Within r2SCAN+rVV10, Zr2TlC [P63/mmc] is found to have a volume per atom of 18 Å³/atom.
cubic Lu2Y6N7 [#225] was studied in r2SCAN+rVV10, where its volume per atom equals 15 Å³/atom.
In the lab, YCuAs2 (P4/nmm) shows a volume of 18.67 Å³/atom (293 K, diffraction). Within r²SCAN, tetragonal YCuAs2 [#139] is found to have a volume per atom of 19 Å³/atom.
Within r²SCAN, orthorhombic HfTiZnN [#63] is found to have a volume per atom of 14 Å³/atom.
Experiment gives SrMg2Sb2 (P-3m1) a volume of 29.96 Å³/atom (diffraction). trigonal SrMg2Sb2 [#164] was studied in r²SCAN, where its volume per atom equals 30 Å³/atom.
orthorhombic BaTaSbO5 [#62] was studied in r²SCAN, where its volume per atom equals 16 Å³/atom.
Sr3YRhO6 [R-3c] was studied in r²SCAN, where its volume per atom equals 14 Å³/atom.
monoclinic Li2Mg3F8 [#12] was studied in r²SCAN, where its volume per atom equals 10 Å³/atom.